DFT results

| formula | space group | system | theory | lattice thermal conductivity along the c axis at 300 K (BTE, HSE06) [W/(m·K)] | experiment |
|---|---|---|---|---|---|
| SrGeTeO6 | P312 | temperature: 300 | HSE06 hybrid DFT | 5.53 | - |
| hexagonal lithium tin phosphide LiSnP | P6₃mc | temperature: 300 | HSE06 hybrid DFT | 3.59 | - |
| monoclinic As3 Be2 P1 Sn2 | C2 | temperature: 300 | HSE06 hybrid DFT | 26.53 | - |
| triclinic Ge2 Te3 | P-1 | temperature: 300, grain: 20 | HSE06+D3 | 0.97 | - |
| triclinic Ge1 O3 Sr1 | P-1 | temperature: 300 | HSE06 hybrid DFT | 1.77 | - |
| monoclinic barium gallium oxide BaGa₄O₇ | C2/c | temperature: 300 | HSE06 hybrid DFT | 6.65 | - |
| In4Sb3As | I-42m | temperature: 300 | HSE06 hybrid DFT | 12.16 | - |
| rhombohedral magnesium zirconium oxide MgZrO₃ | R-3 | temperature: 300 | HSE06 hybrid DFT | 8.77 | - |
| Hg3BeTe4 | P-43m | temperature: 300 | HSE06 hybrid DFT | 1.45 | - |
| chalcopyrite MgGeAs₂ | - | temperature: 300 | HSE06 hybrid DFT | 17.16 | - |
| orthorhombic lutetium uranium oxide Lu₂UO₆ | Immm | temperature: 300 | HSE06 hybrid DFT | 6.51 | - |
| chalcopyrite CuGaTe2 | I-42d | temperature: 300 | HSE06+D3 | 14.57 | thermal conductivity 5.5 W/(m K) (polycrystal, 97% dense, 300 K, absolute steady-state method) |
| trigonal Ge1 La1 O6 Sb1 | P312 | temperature: 300 | HSE06 hybrid DFT | 7.64 | - |
| PbSb2O6-type CaSb2O6 | P-31m | temperature: 300 | HSE06 hybrid DFT | 5.53 | - |
| MgHg2CdTe4 | I-42m | temperature: 300 | HSE06 hybrid DFT | 1.06 | - |
| ilmenite-type ZnTiO₃ | R-3 | temperature: 300 | HSE06 hybrid DFT | 4.76 | - |